Calculated properties

At the PET-MAD-S 1.6 (machine-learned potential) level, monoclinic ordered Si2.5Ge0.5N4 [Cc, #9] shows a volume of 10.7 Å^3/atom.
At the LDA (VWN) level, orthorhombic Fe2MoB4 [Immm, #71] (uniaxially strained by +0.75% along [001]) shows a N(E) within ~0.2 eV of E_F of 0.576 states/eV per atom, a spin polarization near the Fermi level of -59.15 % and a maximum local spin moment of 0.676 Bohr magnetons.
At the PBE+D3(BJ) level, orthorhombic ordered Cd0.5Zn0.5Se0.5Te0.5 [Pmm2, #25] shows a polycrystalline shear modulus in the Voigt-Reuss-Hill approximation of 12.25 GPa and a VRH Young's modulus of 32.01 GPa.
At the GGA-PBEsol level, cubic TiSiO4 [F-43m, #216] shows a wavenumber of the lowest-lying optical phonon at the Brillouin zone centre (negative if imaginary) of 18.80 cm-1 and a ⟨ε_∞⟩ of 2.597.
According to HSE06@PBE, orthorhombic AlB3N4 [Pmm2, #25] (at a pressure of 2 GPa) has a calculated smallest valence-to-conduction band gap at the same k-point of 4.063 eV.
At the SevenNet-0 (machine-learned potential) level, YLuO3 [R-3c] shows an E_form of -3.49 eV atom⁻¹.
At the PBE+U level, rhombohedral Ni3FeMg2O8 [R-3m, #166] shows a volume of 10.6 Å^3/atom.
According to GGA-PBE, LiCdCoF6 [P-31c] (spins alternating (0001) planes) has a ρ of 4.329 g/cm^3 and an average nearest-neighbor distance of 1.988 Å.
According to GGA-PBEsol, rhombohedral B5P3N2 [R3m, #160] has a CBM effective mass of 0.41 m₀.
According to PET-MAD-S 1.6 (machine-learned potential), scotlandite (PbSO3) (+1.5% biaxial strain parallel to (010)) has a volume of 15.0 Å^3/atom. When unstrained PbSO3 (P21/m) is measured, the volume is 14.77 Å³/atom (diffraction).
At the r2SCAN+rVV10 level, trigonal SnCl2 [P-3m1, #164] shows a volume of 29.6 Å^3/atom. As measured, SnCl2 (Pnma) has a volume of 26.49 Å³/atom (diffraction).
At the r²SCAN level, HfZrO4 [P-4m2] (+1.6% biaxial strain in the (001) plane) (remark: doubtful) shows a directionally averaged hole effective mass (harmonic mean) of 1.462 m₀.
At the LAK level, InGaNAs [R3m] (remark: doubtful: the k-mesh, or the interpolation on it, may be too coarse) shows a N(E) within ~0.2 eV of E_F of 0.069 states/eV per atom.
At the PBE+D3(BJ) level, Se [Pmma] shows a volume of 22.3 Å^3/atom. In experiments on Se (P21/c), the volume is 30.13 Å³/atom (diffraction).
At the GGA-PBEsol level, hcp La [P63/mmc, #194] shows a volume of 34.7 Å^3/atom. In experiments on La (Fm-3m), the volume is 37.03 Å³/atom (diffraction).
According to SevenNet-l3i5 (machine-learned potential), tetragonal TiSnPb2O6 [P4mm, #99] (remark: doubtful: the cell is unstable against strain in DFT) has a polycrystalline shear modulus in the Voigt-Reuss-Hill approximation of 47.32 GPa, a VRH Young's modulus of 122.2 GPa, a C11 of 235.4 GPa, a C12 of 71.12 GPa, a C13 of 73.72 GPa and a C33 of 86.27 GPa.